Computed values

HSE06 hybrid DFT gives Rb2PaPu2Se6 (space group C2/m) a calculated minimum direct band gap of 2.23 eV.
r²SCAN+rVV10 predicts that ZrCuNaTe₃ (space group Pnma) has an energy separation between the two highest valence bands of 0.00 eV.
r2SCAN meta-GGA gives the 99Ru Mössbauer spectrum of MgRu2Si (space group Cmcm) a Ru isomer shift relative to Ru metal of -0.37 mm/s, an electric quadrupole interaction parameter eQV_zz for ruthenium of 0.09 mm/s, a ruthenium electric field gradient (Vzz) of 1.19 ×10²¹ V/m² and a Ru quadrupolar asymmetry parameter ηQ of 0.23.
r²SCAN+rVV10 predicts that C₂H₁₀N₂O₈P₂Zn₂ (space group C2/c) has a density-of-states mass of conduction electrons of 0.65 m₀, a conduction-band effective DOS at 300 K of 1.3e+19 cm⁻³, an E_CB2 − E_CB1 of 2.13 eV, a hole effective mass mh* of 3.7 m₀, a hole DOS effective mass of 6.7 m₀ and a NV (300 K) of 4.3e+20 cm⁻³.
GW (G0W0@r²SCAN) gives Cs₂P₂S₆ (space group Immm) a calculated minimum direct band gap of 3.96 eV, a quasi-particle pole strength at the valence band top of 0.77, a Z factor at the conduction band edge of 0.80, a calculated fundamental gap including spin–orbit effects of 3.96 eV and a calculated min. direct gap (incl. SOC) of 3.96 eV.
In the lab, C6H6F4N4O8 (P21/c) shows a volume of 10.50 Å³/atom (293 K, diffraction). r²SCAN+rVV10 predicts that C₆H₆F₄N₄O₈ (space group P2₁/c) has an atomic volume of 10 Å^3/atom.
r2SCAN meta-GGA gives Tm₂NdRb₃O₆ (space group C2/m) a ΔHf of -2.9 eV/atom.
r²SCAN+U+rVV10 predicts that KLiWBr6 (space group P-31c) has a nearest-neighbour bond length d(W–Br) of 2.56 Å, a nearest-neighbour bond length d(Li–Br) of 2.71 Å and a nearest-neighbour bond length d(K–Br) of 3.20 Å.